Benchmark for C12H10Hg (P21/c)

Volume. Calculations give 9.89 Å³/atom with r2SCAN+rVV10. Measurements give 10.42 Å³/atom (120 K, diffraction).